We ran r²SCAN on YAg3PdO4 (space group R3, no. 146) and found that its magnetic moment is 0.00 μB per atom.
We ran r²SCAN on Ag3ScGeO5 (space group Cc, no. 9) and found that its magnetic moment is 0.00 μB per atom.
When ScSbF6 (space group P21, no. 4) is calculated with r2SCAN+rVV10, the formation energy is -3.38 eV per atom.
We ran r²SCAN on YHf3N5 (space group R3, no. 146) and found that its magnetic moment is 0.00 μB per atom.
When Zn2Sc2O5 (space group P63/mmc, no. 194) is calculated with r²SCAN, the density is 4.57 g/cm³, the energy above competing phases is 110 meV/atom and the cohesive energy is 5.56 eV/atom.
When Cr3Sb (space group Pm-3n, no. 223) is calculated with r²SCAN, the shear modulus is 32 GPa and the Young's modulus is 84 GPa.
We ran HSE06 on CuInO3 (space group Pnma, no. 62) and found that its calculated least direct gap is 2.26 eV, its density is 7.34 g/cm³ and its energy above competing phases is 200 meV/atom.
When Sr3YFe4Sn12 (space group Pm-3n) is calculated with r²SCAN, the density is 6.94 g/cm³, the energy above competing phases is 197 meV/atom, the cohesive energy is 3.54 eV/atom and the states at Fermi level is 0.50 per eV per atom.
We ran HSE06 on LiBa3Sc2InAs2O5 (space group I-4m2, no. 119) and found that its calculated band gap is 1.87 eV.
When Cu2Cd3O5 (space group C2/c, no. 15) (start: HSE06) is calculated with G0W0@HSE06, the band gap by G0W0 from HSE06 is 1.43 eV, the least direct gap within one spin by G0W0 from HSE06 is 1.73 eV, the splitting of the conduction edge between the spins by G0W0 from HSE06 is 0.18 eV and the splitting of the valence edge between the spins by G0W0 from HSE06 is 0.66 eV.
We ran rev-vdW-DF2 on ZrTi2S6 (space group P-31m, no. 162) and found that its calculated least direct gap is 0.68 eV.
We ran r2SCAN+U on CuFeF6 (space group R32, no. 155) and found that its net moment per magnetic atom with spins free to turn is 0.00 μB.
When HfMn7Co16Si8 (space group Fm-3m, no. 225) is calculated with r²SCAN, the formation energy is -0.49 eV per atom.
We ran r2SCAN+U on BaFe2TiO6 (space group C2/m, no. 12) and found that its formation energy is -2.50 eV per atom.
We ran r2SCAN+rVV10 on NiAs2S4 (space group Pnma) and found that its magnetic moment is 0.00 μB per atom.
When Ta2RhZn (space group P4/mmm) is calculated with r²SCAN, the density is 13.92 g/cm³, the energy above competing phases is 29 meV/atom, the cohesive energy is 6.07 eV/atom and the states at Fermi level is 0.47 per eV per atom.
We ran r2SCAN+U+rVV10 on BiFe3O6 (space group C2/c, no. 15) and found that its density is 6.31 g/cm³.
We ran r²SCAN on La2AlO4 (space group P21/c) (remark: the magnetic order is undecided) and found that its largest atomic moment is 0.12 μB and its magnetisation is 0.11 T.
When VPO5 (oxovanadium(V) phosphate) (space group P21/m, no. 11) is calculated with r²SCAN, the volume is 12.0 Å³ per atom. In the lab, VPO5 (Pnma) shows a volume of 11.87 Å³/atom (diffraction).
When lautite (CuAsS) (space group Pnma) is calculated with r²SCAN, the density is 4.90 g/cm³, the energy above competing phases is -12 meV/atom, the cohesive energy is 3.48 eV/atom and the states at Fermi level is 0.02 per eV per atom. Experiment gives CuAsS (lautite, Pna21) a density of 4.878 g/cm³ (from X-ray cell).
When SrSnNbN3 (space group Pbcn, no. 60) is calculated with r²SCAN, the density is 5.76 g/cm³, the energy above competing phases is -6 meV/atom and the cohesive energy is 5.20 eV/atom.
When Ni16O31F (space group P3m1, no. 156) is calculated with r²SCAN, the formation energy is -0.90 eV per atom.
We ran r²SCAN on AlNb3O6 (space group P-1, no. 2) and found that its density is 5.24 g/cm³, its energy above competing phases is 92 meV/atom, its cohesive energy is 6.67 eV/atom and its states at Fermi level is 0.09 per eV per atom.
When NiSi2S5 (space group Cmcm, no. 63) is calculated with r2SCAN+rVV10, the volume is 20.2 Å³ per atom.